Formula & Space group & Case & Method & Result & experimental value \\
\hline
monoclinic LaN₄PZr & P2₁/m, monoclinic & - & r2SCAN meta-GGA & ρ_calc 5.74 g/cc; E_hull (compound itself excluded from the hull) 42 meV per atom; atomisation energy per atom 6.05 eV atom⁻¹ & - \\
orthorhombic lanthanum manganese silicide LaMnSi₂ & Cmcm, orthorhombic & - & r2SCAN meta-GGA & V/N 19.6 Å³ per atom & volume 18.86 Å³/atom (293 K, diffraction) \\
monoclinic rubidium copper mercury bromide Rb₂CuHgBr₆ & C2/c, monoclinic & - & r2SCAN+rVV10 & calculated band gap 0.80 eV & - \\
tetragonal potassium manganese iron arsenide KMnFeAs₂ & P4₂/mmc, tetragonal & - & r2SCAN meta-GGA & V/N 22.8 Å³ per atom & - \\
monoclinic chromium oxide CrO₂ & C2/m, monoclinic & element: Li & derived from the filling of voids (a learned potential's choice of filling) & Li insertion capacity 63 mAh/g & - \\
Au2InBSe4 & I222 & - & r2SCAN+rVV10 & ρ_calc 7.52 g/cc; atomisation energy per atom 3.66 eV atom⁻¹ & - \\
monoclinic cesium strontium copper carbide CsSrCuC₄ & Cm, monoclinic & - & r2SCAN meta-GGA & magnetic moment 0.00 Bohr magnetons per atom & - \\
Bi2Zn3Te6 & P31m & - & r2SCAN+D4 & magnetic moment 0.00 Bohr magnetons per atom & - \\
tetragonal BCr & - & - & r2SCAN meta-GGA & maximum atomic magnetic moment μ_max 0.45 μ_B; magnetization 0.00 T; absolute spin polarisation at the Fermi level 0.0 %; energy gain of the FM state over the most stable alternative spin configuration -1.9 meV per magnetic atom & - \\
tetragonal CrO₈Rb₃ & I4̄2m, tetragonal & - & r2SCAN meta-GGA & ρ_calc 3.82 g/cc; E_hull (compound itself excluded from the hull) 231 meV per atom; atomisation energy per atom 3.63 eV atom⁻¹ & - \\
tetragonal ClF₅Mo₂ & I4̄m2, tetragonal & - & r2SCAN+U & calculated band gap 3.68 eV & - \\
trigonal titanium chloride TiCl₂ & P3̄m1, trigonal & - & r2SCAN+U & magnetic moment 0.00 Bohr magnetons per atom & - \\